Calculated properties

crystal, symmetry, system, experiment, method, remark, result
MoSi2-type Au2Al, -, -, -, LDA, -, density of states within about 0.4 eV of the Fermi level 0.236 states/eV per atom
Ti4InGeN2, P-6m2, "(11-20) surface, 4.5 Å film", -, r2SCAN+SOC, doubtful: it includes the strain energy of another functional's geometry, surface energy 1.90 J/m²
AgCu2Al4, I4mm, "(100) surface, 4.1 Å film", -, r²SCAN, doubtful: the cell's symmetry or starting geometry may have kept it from a lower structure, density of states within about 0.2 eV of the Fermi level 0.332 states/eV per atom
Ag3Cu, "P4/mmm, #123", -, -, r²SCAN, doubtful, density of states within about 0.4 eV of the Fermi level 0.285 states/eV per atom
Ag2CdSnTeS2Se, Cm, -, -, PBEsol, -, formation energy -0.27 eV per atom
UNi4Zn, "F-43m, #216", -, -, LDA, -, density of states within about 0.4 eV of the Fermi level 1.314 states/eV per atom
K2CdO2, "Pbcn, #60", -, volume 19.20 Å³/atom (diffraction), r²SCAN, -, volume 19.1 Å³ per atom
Heusler-type trimanganese silicide, -, -, "ordered moment 1.7 μB (DO3, for Mn, B site, neutron diffraction)", r²SCAN, -, density of states within about 0.4 eV of the Fermi level 0.637 states/eV per atom; spin polarisation near the Fermi level -38.38 %; largest spin moment on one atom 1.695 μB
ZrPtGe, Pnma, "(001) surface, 3.8 Å film", -, MACE-MPA-0 (machine-learned potential), -, surface energy 1.66 J/m²
Sr2CoOsO6, "I4/m, #87", -, -, PBEsol+SOC, -, magnetic moment 0.38 μB per atom
MoPt2Cu, "Cmmm, #65", -, -, PET-OMat-S (machine-learned potential), -, volume 14.6 Å³ per atom
molybdenum trioxide-II, -, "palladium substitutional on molybdenum (Pd_Mo), 1 in every 8 substituted", -, r2SCAN+rVV10, -, lattice constant a 3.904 Å; lattice constant b 3.707 Å; lattice constant c 7.002 Å; mean distance from the doped site to its 4 nearest neighbours 1.926 Å; change in volume per atom -0.462 %